Simulation summary

Compound  Symmetry  Functional  Compression modulus [GPa]  lab value
CaTiSiO5  C2/c  rev-vdW-DF2  128  bulk modulus 131.4 GPa (titanite structure, A2/a, isothermal, high-pressure phase, fit to data above 3.6 GPa, K' fixed at 4, high-pressure X-ray diffraction)
BaSO4  Pnma  r²SCAN+D3  61  bulk modulus 55 GPa (295 K, Voigt-Reuss-Hill average of measured elastic constants)